Simulation summary

formula  symmetry  case  method  work function [eV]  expt.
(112̄0) hexagonal iron telluride surface  -  film thickness 4.0 Å  GGA-PBEsol  4.9  FeTe (P4/nmm): work function = 4.43 eV (film, 10 layers, (001) face, UPS)
Li₂GaPTe  -  (110)-cut slab, thickness: approx. 10 Å, indexing: ordered cell, substitution: Ag for outermost Li  r²SCAN  4.8  -
(112̄0) ordered Hf₀.₅Zr₀.₅Se₂ surface  R3̄m, rhombohedral  film thickness 9.9 Å  rev-vdW-DF2  5.1  -
(100) Ti₂Mo₂CN surface  Imm2, orthorhombic  film thickness 8.4 Å  GGA-PBEsol  3.8  -
(100) PtPdGeSi surface  Pmn2₁, orthorhombic  film thickness 3.6 Å  GGA-PBE  4.7  -
(010) NbMn surface  Cmmm, orthorhombic  film thickness 6.7 Å  LDA  4.2  -
(112̄0) Nb₂CN surface  R3̄m, rhombohedral  film thickness 9.4 Å  GGA-PBE  3.7  -
CuS2  Pa-3  (001) surface, 8.6 Å film  GGA-PBEsol  5.2  -
PtCu2  Immm  (110) surface, 10.9 Å film  r²SCAN  5.1  -
Pd4Ni2Si3  Amm2  (010) surface, 5.3 Å film  GGA-PBEsol  4.8  -
TaNbW₂S₈  -  neutral point defect V_W in a sheet, supercell size: 36 atoms  r²SCAN  6.1  -
(0001) D019 WCo₃ surface  -  film thickness 4.1 Å  GGA-PBE  5.0  -
(101̄0) ZrTa₂C₃ surface  P3̄m1, trigonal  film thickness 11.0 Å  GGA-PBEsol  4.5  -
(101) cupric oxide surface  P4₂/mmc, tetragonal  film thickness 5.0 Å  GGA-PBE  5.1  CuO (tenorite, C2/c): work function = 5.3 eV
tantalum diselenide  -  atomically thin sheet  rSCAN  5.5  -
(001) FeSi-type ruthenium monosilicide surface  P2₁3, cubic  film thickness 11.7 Å  GGA-PBEsol  4.7  -